DFT results

According to rSCAN, YRhTe (F-43m) has a theoretical smallest direct gap of 0.600 eV. According to LDA, SnCSi (Imm2) (+2.4% biaxial strain in the (001) plane) has a density of states within about 0.2 eV of the Fermi level of 0.159 states/eV per atom, an energy relative to the unstrained cell of 10.58 meV/atom and a mean in-plane stress, positive in tension of 4.131 GPa. At the QSGW level, ScPO4 (Cmmm) shows a theoretical smallest direct gap of 4.638 eV. According to rVV10, Lu2PbI2 (R-3m) (-1.5% biaxial strain in the (0001) plane) has a lowest optical phonon at the zone centre (negative if imaginary) of 54.02 cm⁻¹. According to WC, BaZnCdO3 (Imm2) has an energy of mixing from BaZn2O3 and BaCd2O3 in the Immm structure of 24.74 meV/atom. At the LDA level, CoNi2Fe3 (C2/m) (remark: doubtful: it includes the strain energy of another functional's geometry) shows an energy of formation of 0.0 eV per atom. At the r2SCAN+D3(BJ) level, Hf3Te2 (I4/mmm) (+4.5% uniaxial strain along [100]) shows a lattice constant c of 18.06 Å, a density of 10.48 g/cm³, a mean distance to the nearest neighbour of 2.950 Å, a shortest distance from Hf to its first shell of neighbours of 2.939 Å, a longest distance from Hf to its first shell of neighbours of 3.848 Å and a mean transverse strain of -1.440 %. Experimentally, unstrained Hf3Te2 (I4/mmm) has a = 3.684, c = 17.901 Å (cell quoted from ICSD entry 75936). According to HSE06, Ag2Rh3Zn (P4/mmm) has a density of states within about 0.2 eV of the Fermi level of 0.392 states/eV per atom, a spin polarisation near the Fermi level of -32.29 % and a largest spin moment on one atom of 1.417 μB. At the SG4 level, IrSi2 (P-62m) shows a volume of 14 Å³ per atom. At the PBEsol level, Mg2SSe (R-3m) shows a volume of 19 Å³ per atom. At the PBEsol level, NbNi2Si2 (I4/mmm) (remark: without LO-TO splitting) shows a top optical phonon of 552 cm⁻¹. According to PBEsol, LaPtNiSn (R3m) has an elastic Debye temperature of 217.9 K. At the GW (G0W0 from PBEsol) level, Cd2Zn4SeS5 (P1) shows a theoretical band gap of 2.4 eV. According to PBEsol, ZrIr2Cu (P4/mmm) has a resistivity times mean free path, ρλ (mean over directions) of 10.69 10⁻¹⁶ Ω m², a resistivity times mean free path, ρλ (in the basal plane) of 8.653 10⁻¹⁶ Ω m², a resistivity times mean free path, ρλ (along c) of 20.17 10⁻¹⁶ Ω m², a Poisson's ratio (Hill average) of 0.303, a longitudinal speed of sound in a polycrystal of 5.061 km/s and a transverse speed of sound in a polycrystal of 2.688 km/s. According to LDA, ReMo2S4SeTe (Cm) (remark: doubtful: it includes the strain energy of another functional's geometry) has an energy of formation of -0.7 eV per atom. At the PBEsol level, TiSiTa2C4 (P2/m) shows an energy of formation of -0.3 eV per atom. According to SCAN, Al5As3Sb2 (Imm2) (+2% biaxial strain in the (001) plane) has a volume of 26 Å³ per atom. At the MACE-MPA-0+D3(BJ) (machine-learned potential) level, Te2O2SeS (Pm) (remark: doubtful: the cell and its end members may not have kept one structure) shows an energy of mixing from TeOSe and TeOS in the P21/m structure of -4.570 meV/atom. According to MACE-MPA-0 (machine-learned potential), Zr5Zn (P4/mmm) has a shear modulus (Hill average) of 25.38 GPa, a Young's modulus (Hill average) of 69.66 GPa, an elastic constant C11 of 128.2 GPa, an elastic constant C12 of 55.20 GPa, an elastic constant C13 of 88.06 GPa and an elastic constant C33 of 100.5 GPa. At the HISS level, SnPb4Se4Te (R3m) shows a theoretical smallest direct gap of 0.701 eV. As measured, SnPb4Se4Te (alloy, Fm-3m) has a band gap of 0.14 eV (300 K, handbook value). According to HSE06+BSE, CdInGaSiO6 (R3) has a refractive index at 589 nm with excitons of 2.033. At the r2SCAN level, NbV2S3 (R32) shows an energy of formation of -1.0 eV per atom. According to PBEsol, PdSn2 (Fm-3m) (+3% uniaxial strain along [001], other dimensions held) (remark: without LO-TO splitting) has a top optical phonon of 134 cm⁻¹. At the r2SCAN level, Ca2Zn2Al (Immm) shows a lowest optical phonon at the zone centre (negative if imaginary) of 99.42 cm⁻¹. At the PBEsol level, Ba2N2F (C2/c) (remark: without LO-TO splitting) shows a top optical phonon of 1333 cm⁻¹. According to r2SCAN, Y2CdCu3 (P4mm) has an energy of formation of -0.2 eV per atom. According to PBEsol, InAl5Sb6 (R3) has a theoretical smallest direct gap of 0.805 eV. According to rVV10, NiSe2 (P-3m1) (+2.4% biaxial strain in the (0001) plane, other dimensions held) (remark: without LO-TO splitting) has a top optical phonon of 233 cm⁻¹. At the vdW-DF3-opt2 level, ZrAu5P (P4/mmm) shows a volume of 19 Å³ per atom. At the HSE06 level, Be2Ru (P63/mmc) shows a density of states within about 0.4 eV of the Fermi level of 0.445 states/eV per atom. According to RPA@r2SCAN, HfSSe (P3m1) has an energy of formation of -1.7 eV per atom. According to HISS+SOC, BaAg2SiS2Te2 (C2) has a theoretical smallest direct gap of 2.123 eV.